{"formula": "EuZnSbF", "case": "(100)-oriented slab, approx. thickness 8 Å, As instead of the outermost Sb", "xc": "HSE06", "calculated bandgap [eV]": 1.24}
{"formula": "Ag2SiTe3(010)", "sg": "P2_1/c, #14", "case": "3.6 Å thick", "xc": "HSE06", "calculated bandgap [eV]": 2.16}
{"formula": "W2MoS6", "sg": "Cm, #8", "case": "2D form, 2L", "xc": "rev-vdW-DF2", "calculated bandgap [eV]": 1.32}
{"formula": "In3GaAlSb5(100)", "sg": "Imm2, #44", "case": "6.8 Å thick", "xc": "HISS", "calculated bandgap [eV]": 0.71}
{"formula": "Sr4Zn2N2AsP", "sg": "Pm, #6", "xc": "DD-PBE0", "calculated bandgap [eV]": 1.39}
{"formula": "RuPdGeSi", "sg": "Pmn2_1, #31", "xc": "OFR2", "calculated bandgap [eV]": 0.00}
{"formula": "V2CSn MAX phase(11-20)", "case": "6.2 Å thick", "xc": "r2SCAN+D3(BJ)-ATM+SOC", "calculated bandgap [eV]": 0.00}
{"formula": "Mg2Zn4Se5Te", "sg": "Cm, #8", "xc": "r2SCANh", "calculated bandgap [eV]": 2.18}
{"formula": "wurtzite AlAs(11-20)", "case": "6.0 Å thick", "xc": "r2SCAN", "calculated bandgap [eV]": 1.38, "observed": "bulk AlAs (F-43m): band gap 2.16 eV"}
{"formula": "SrInAlTe4", "case": "(100)-oriented slab, ca. 12 Å thick, in the ordered crystal's own setting", "xc": "HISS", "calculated bandgap [eV]": 2.09}
{"formula": "Ni4Cu3", "sg": "I4/mmm", "case": "(100) surface, 4.9 Å film", "xc": "HSE12s", "calculated bandgap [eV]": 0.00}
{"formula": "Ti4Ni2P3(010)", "sg": "Amm2, #38", "case": "21.4 Å thick", "xc": "HSEsol", "calculated bandgap [eV]": 0.00}